DFT results

Within PET-OMat-S (machine-learned potential), cubic Fe1 P1 V1 (space group F-43m) is found to have a shear modulus (VRH average) of 121.2 GPa, a VRH Young's modulus of 303.8 GPa, a C11 of 357.3 GPa, a C12 of 129.4 GPa, a C44 of 126.3 GPa and a Poisson's ratio (Voigt–Reuss–Hill average) of 0.253.

Within SevenNet-0 (machine-learned potential), orthorhombic Fe2 Ni1 Pt1 (space group Cmmm) is found to have a shear modulus (VRH average) of 58.23 GPa, a VRH Young's modulus of 148.8 GPa, a Poisson's ratio (Voigt–Reuss–Hill average) of 0.278, a speed of sound (longitudinal, polycrystalline) of 3.960 km s⁻¹, a polycrystalline transverse sound velocity of 2.197 km s⁻¹ and a θD from elastic constants of 313.3 K.

rocksalt TaC (space group Fm-3m) was studied in PET-MAD-S 1.6 (machine-learned potential), where its shear modulus (VRH average) equals 140.9 GPa, its VRH Young's modulus equals 357.1 GPa, its C11 equals 619.8 GPa, its C12 equals 73.62 GPa and its C44 equals 87.42 GPa. In experiments on TaC (Fm-3m), the shear modulus is 220 GPa (B1, 300 K), the Young's modulus is 560 GPa, the C11 is 595 GPa (B1, single crystal, ultrasonics), the C12 is 150 GPa (B1, single crystal, neutron data) and the C44 is 190 GPa (B1, single crystal, neutron data).

tetragonal Hg5 S3 Se2 (space group I-4m2) (fixed Cd₅S₃Se₂ cell) was studied in Stillinger-Weber (force field), where its shear modulus (VRH average) equals 21.82 GPa, its VRH Young's modulus equals 58.75 GPa, its C11 equals 95.60 GPa, its C12 equals 42.60 GPa, its C13 equals 52.58 GPa and its C33 equals 85.14 GPa.

monoclinic Ge1 Pd2 Si1 (space group P2₁/m) was studied in PET-OMat-S (machine-learned potential), where its shear modulus (VRH average) equals 45.31 GPa and its VRH Young's modulus equals 122.0 GPa.

CsFeTe2 (space group C2/c) was studied in PET-OMat-S (machine-learned potential), where its shear modulus (VRH average) equals 3.87 GPa, its VRH Young's modulus equals 10.22 GPa, its Poisson's ratio (Voigt–Reuss–Hill average) equals 0.322, its speed of sound (longitudinal, polycrystalline) equals 1.772 km s⁻¹, its polycrystalline transverse sound velocity equals 0.908 km s⁻¹ and its θD from elastic constants equals 89.04 K.

Within PET-MAD-S 1.6 (machine-learned potential), rocksalt ScN is found to have a shear modulus (VRH average) of 171.1 GPa, a VRH Young's modulus of 400.8 GPa, a C11 of 425.5 GPa, a C12 of 91.80 GPa, a C44 of 174.1 GPa and a Poisson's ratio (Voigt–Reuss–Hill average) of 0.171.

alpha-GeTe was studied in LDA, where its shear modulus (VRH average) equals 35.57 GPa, its VRH Young's modulus equals 85.41 GPa, its C11 equals 112.0 GPa, its C12 equals 20.02 GPa and its C13 equals 28.24 GPa. In the lab, GeTe (R3m) shows a shear modulus of 20 GPa (resonant ultrasound spectroscopy at room temperature) and a Young's modulus of 50.9 GPa (resonant ultrasound spectroscopy at room temperature).

cubic Co4 Fe1 S8 Zn1 (space group F-43m) was studied in PET-OMat-S (machine-learned potential), where its shear modulus (VRH average) equals 47.81 GPa, its VRH Young's modulus equals 123.2 GPa, its C11 equals 145.4 GPa, its C12 equals 72.61 GPa and its C44 equals 57.36 GPa.

Within LDA, trigonal Ge3 S2 Te1 (space group P-3m1) is found to have a shear modulus (VRH average) of 52.84 GPa, a VRH Young's modulus of 126.1 GPa, a C11 of 135.3 GPa, a C12 of 29.81 GPa, a C13 of 43.80 GPa and a C33 of 111.9 GPa.

Within GFN1-xTB (tight binding), orthorhombic As2 Ga7 N2 P3 (space group Imm2) is found to have a shear modulus (VRH average) of 36.66 GPa, a VRH Young's modulus of 93.63 GPa, a Poisson's ratio (Voigt–Reuss–Hill average) of 0.277, a hardness (Vickers, empirical estimate) of 5.535 GPa, a speed of sound (longitudinal, polycrystalline) of 5.115 km s⁻¹ and a polycrystalline transverse sound velocity of 2.840 km s⁻¹.

Within r²SCAN, Mg3SSe2 (space group I-4m2) is found to have a shear modulus (VRH average) of 18.93 GPa, a VRH Young's modulus of 50.82 GPa, a C11 of 85.77 GPa, a C12 of 29.22 GPa and a C13 of 46.67 GPa.

Within PET-OMat-S (machine-learned potential), hexagonal Cd1 S1 (space group P6₃mc) (fixed CdSe cell) is found to have a shear modulus (VRH average) of 17.98 GPa, a VRH Young's modulus of 44.04 GPa, a C11 of 52.08 GPa, a C12 of 16.82 GPa, a C13 of 11.51 GPa and a C33 of 56.26 GPa. In experiments on unstrained Cd1 S1 (greenockite, P63mc), the C13 is 47.3 GPa (single crystal, 298 K). In experiments on unstrained Cd1 S1 (hexagonal, P63mc), the shear modulus is 15 GPa (polycrystal, 293 K), the Young's modulus is 42 GPa (polycrystal, 293 K), the C11 is 81 GPa (single crystal) and the C33 is 93.6 GPa (single crystal, constant electric field). In experiments on unstrained Cd1 S1 (wurtzite, P63mc), the C12 is 58.1 GPa (300 K).

tetragonal Mg5 Se4 Te1 (space group I-4m2) was studied in PET-OMat-S+D3(BJ) (machine-learned potential), where its shear modulus (VRH average) equals 13.62 GPa, its VRH Young's modulus equals 37.22 GPa, its C11 equals 69.54 GPa, its C12 equals 29.46 GPa, its C13 equals 40.94 GPa and its C33 equals 54.78 GPa.

tetragonal Cu1 O1 (space group P4₂/mmc) was studied in SevenNet-l3i5 (machine-learned potential), where its shear modulus (VRH average) equals 22.30 GPa, its VRH Young's modulus equals 63.52 GPa, its C11 equals 196.1 GPa, its C12 equals 70.03 GPa, its C13 equals 118.7 GPa and its C33 equals 318.2 GPa. In the lab, Cu1 O1 (C2/c) shows a shear modulus of 47 GPa (polycrystal, measured elastic data extrapolated to full density) and a Young's modulus of 125 GPa (polycrystal, measured elastic data extrapolated to full density).

monoclinic Fe1 S2 Se2 Zr2 (space group Cm) was studied in SevenNet-l3i5+D3(BJ) (machine-learned potential), where its shear modulus (VRH average) equals 24.41 GPa and its VRH Young's modulus equals 65.20 GPa.